Calculated properties

rhombohedral NaAgClBr (R3m, #160), (0001) biaxial strain, ε = -1.5% / PET-OMat-S (machine-learned potential) / cell volume per atom 24.1 Å3/atom
orthorhombic Nb4V2Ge5 (Ibam, #72) / PBE / net spin moment 0.00 μB per atom
18R-ZnS / PET-OMat-S (machine-learned potential) / cell volume per atom 20.2 Å3/atom [lab value: ZnS (16-layer polytype, P63mc): volume 19.78 Å³/atom (diffraction)]
trigonal Ba3MgNb2O9 (P-3m1, #164), -2.4% axial strain in the [0001] direction / r²SCAN / m_e* 0.77 m0
cubic TiOs (Pm-3m, #221), in the HfOs lattice / rSCAN / electronic density of states near the Fermi level (within about 0.2 eV) 0.160 states/eV per atom / mean carrier speed at the Fermi energy 6.112 10⁵ m/s
rhombohedral Ga7P4As3 (R3, #146) / PET-MAD-S 1.6 (machine-learned potential) / formation energy per atom -0.48 eV/atom
Pb4S2SeTe (P2/m), -0.5% biaxial strain in the (001) plane / PBE (remark: doubtful: the gap is so narrow that the bands may be inverted) / m_h* (harmonic average over directions) 0.129 m0
tetragonal NbNO (I4_1md, #109) / PBE (remark: without LO-TO splitting) / highest Γ-point phonon frequency 766 cm⁻¹
Al4P3As (Amm2), -2.4% biaxial strain in the (001) plane / r²SCAN / calculated bandgap energy 1.38 eV
monoclinic TaCrP8 (C2, #5), (001) biaxial strain, ε = -2% / PBEsol / electronic density of states near the Fermi level (within about 0.2 eV) 0.245 states/eV per atom / strain energy per atom 15.77 meV atom⁻¹ / average in-plane stress (σ_xx + σ_yy)/2 (tensile > 0) -8.210 GPa
TiCoCuAl (P4mm), -0.8% biaxial strain in the (001) plane / PET-OMat-S (machine-learned potential) / cell volume per atom 13.1 Å3/atom
AuInSn (Amm2), +2% uniaxial strain along [001] / WC / electronic density of states near the Fermi level (within about 0.4 eV) 0.390 states/eV per atom